First-principles data

vdW-DF-cx run on ZnEuGeS₄ in Fddd finished: formation energy per atom = -1.02 eV per atom
LAK run on In₂Li₂GeSe₆ in Cc finished: formation energy per atom = -0.85 eV per atom
DFT-PBE run on PbVO3Cl in Pnma finished: formation energy per atom = -1.90 eV per atom
DFT-PBE run on ZnYCsSe₃ in Cmcm finished: formation energy per atom = -1.44 eV per atom
r²SCAN0 run on Ba3Tb2P4S16 in Pbcn finished: formation energy per atom = -1.46 eV per atom
RPBE run on cotunnite-type barium hydride finished: formation energy per atom = -0.44 eV per atom; vs experiment: formation enthalpy = -40.8 kcal/mol (298 K)
DFT (r2SCAN) run on NaScSe₂O₆ in Pnma finished: formation energy per atom = -1.87 eV per atom
r²SCAN, corrected for spin-orbit coupling run on alpha-SnSe in Pnma finished: formation energy per atom = -0.45 eV per atom; vs experiment: formation enthalpy = -21.7 kcal/mol (298 K, hot-zone calorimetry)
BLYP run on delta-yttrium sulfide in P2₁/m finished: formation energy per atom = -2.21 eV per atom; vs experiment: formation enthalpy = -1180 kJ/mol (298 K)
revPBE+D3 run on Cs₂W₃O₁₂Te in P6₃ finished: formation energy per atom = -1.93 eV per atom
DFT-PBEsol run on CaIrO3 in Cmcm finished: formation energy per atom = -1.77 eV per atom
DFT (LDA) run on beta-silver iodide in P6₃mc finished: formation energy per atom = -0.15 eV per atom; vs experiment: formation enthalpy = -61.8 kJ/mol (iodargyrite, 298 K)
HSE06+D3 run on celestine (strontium sulfate) finished: formation energy per atom = -2.42 eV per atom; vs experiment: formation enthalpy = -1449.8 kJ/mol (298 K, precipitated)
AM05 run on cubic RbBH4 in F-43m finished: formation energy per atom = -0.35 eV per atom; vs experiment: RbBH4 (Fm-3m): formation enthalpy = -56.6 kcal/mol, or -0.409 eV/atom (298 K)
DFT (LDA) run on L12 SnPd₃ in Pm3̄m finished: formation energy per atom = -0.54 eV per atom
BLYP run on D022 VAl3 in I4/mmm finished: formation energy per atom = -0.28 eV per atom; vs experiment: formation enthalpy = -111 kJ/mol (at 298 K, by calorimetry)
HSEsol run on LaIr2 in Fd-3m finished: formation energy per atom = -0.78 eV per atom
vdW-DF2 run on Ga₂Ru in Fddd finished: formation energy per atom = -0.14 eV per atom; vs experiment: formation enthalpy = -123 kJ/mol (give or take 0.017, by direct synthesis calorimetry)
vdW-DF2 run on cubic titanium carbide finished: formation energy per atom = -0.77 eV per atom; vs experiment: formation enthalpy = -184.1 kJ/mol (298.15 K, oxygen bomb calorimetry)
optB86b-vdW run on CsGeB₃O₇ in Pna2₁ finished: formation energy per atom = -2.35 eV per atom
LAK run on B1 sodium hydride finished: formation energy per atom = -0.32 eV per atom; vs experiment: formation enthalpy = -56.9 kJ/mol (rock salt (B1), 298 K)
r²SCAN+D3 run on ZnCs₂Ge₃Se₈ in P2₁2₁2₁ finished: formation energy per atom = -0.76 eV per atom
DFT (LDA) run on half-Heusler zirconium nickel tin finished: formation energy per atom = -0.78 eV per atom
DFT (LDA) run on grossite (calcium dialuminate) finished: formation energy per atom = -3.37 eV per atom; vs experiment: formation enthalpy = -3999 kJ/mol (grossite, 298 K)